Simulation summary

## cubic CuHf (Pm-3m, cubic)
revPBE results
formation energy from the elements: -0.10 eV atom⁻¹

## trigonal LuCu2InO4 (P-3m1, trigonal)
MACE-MPA-0 (machine-learned potential) results
formation energy from the elements: -1.94 eV atom⁻¹

## orthorhombic K2MnSi2O6 (C2221, orthorhombic)
PBE+U results
formation energy from the elements: -2.77 eV atom⁻¹

## CdZnSiGeO6 (R3)
DFT-PBEsol results
formation energy from the elements: -1.88 eV atom⁻¹

## tetragonal GeSiO4 (I-4, tetragonal)
revPBE results
formation energy from the elements: -2.10 eV atom⁻¹

## tetragonal Sr2TiPbO6 (P4/mmm, tetragonal)
DFT-PBE results
formation energy from the elements: -2.31 eV atom⁻¹

## ScGa2AlN4 (Pm)
PET-OMAD-S (machine-learned potential) results
formation energy from the elements: -1.07 eV atom⁻¹

## Heusler MnNi2Sn (Fm-3m)
r2SCAN+rVV10 results
formation energy from the elements: -0.28 eV atom⁻¹
expt.: formation enthalpy = -119 kJ/mol (give or take 0.03, by high-temperature direct reaction calorimetry)